ZnCoAl<sub>4</sub>O<sub>8</sub> [F-43m]
functional: Boltzmann equation in r2SCAN+U
proportion of κ<sub>lat</sub> due to intermode phonon tunnelling at room temperature (Boltzmann transport, r²SCAN+U): 3.00 %
mean phonon Γ/ω at room temperature (r2SCAN+U BTE): 0.80 %

Mg4VO5 [C2/m]
functional: r2SCAN+U
magnetization M: 0.00 Bohr magnetons per atom

PtSeS [R3m]
functional: vdW-DF-cx
ρ<sub>calc</sub>: 8.11 g cm⁻³
energy relative to competing phases: 41 meV per atom

MgSn<sub>2</sub>O<sub>5</sub> [Cmcm]
functional: HSE06
mean atomic volume: 12.9 Å^3/atom

Na<sub>2</sub>MgGeTe<sub>4</sub> [I-4]
functional: r2SCAN
ρ<sub>calc</sub>: 3.86 g cm⁻³
energy relative to competing phases: 47 meV per atom
cohesive energy (E<sub>coh</sub>): 2.82 eV/atom

HoGa<sub>2</sub> [P6/mmm]
functional: r2SCAN
r2SCAN resistivity of a square wire of width 8 nm at room temperature: 39.2 micro-ohm cm

NbMoGeSi3 [P4mm], (110) surface
functional: r2SCAN
surface energy σ: 1.99 J m-2

monoclinic MoO2 [P21/c]
functional: r2SCAN
ρ<sub>calc</sub>: 6.47 g cm⁻³
energy relative to competing phases: -56 meV per atom
cohesive energy (E<sub>coh</sub>): 5.88 eV/atom
density of states at the Fermi level: 0.16 per eV per atom
expt.: density 6470 kg/m³, or 6.47 g/cm³ (298 K), cohesive energy 6.03 eV per atom (atomization enthalpy at 298 K, from measured heats, thermochemical cycle)

Ra3SnO [Pm-3m]
functional: r2SCAN+rVV10
ρ<sub>calc</sub>: 7.60 g cm⁻³
energy relative to competing phases: -45 meV per atom
cohesive energy (E<sub>coh</sub>): 3.71 eV/atom
density of states at the Fermi level: 0.02 per eV per atom

BaNb<sub>2</sub>O<sub>6</sub> [Pbcn]
functional: HSE06
calculated min. direct gap: 5.10 eV
bandgap calculated with spin–orbit coupling (SOC): 5.09 eV
expt.: BaNb2O6 (C2221): band gap 3.77 eV (powder, diffuse reflectance), band gap 3.84 eV (powder, diffuse reflectance)

HgBe<sub>3</sub>Te<sub>4</sub> [I-42m]
functional: r2SCAN+rVV10
mean atomic volume: 25.1 Å^3/atom

ZnBe<sub>2</sub>Se<sub>3</sub> [Imm2]
functional: DD-RSH-CAM with spin-orbit coupling
calculated band gap: 3.73 eV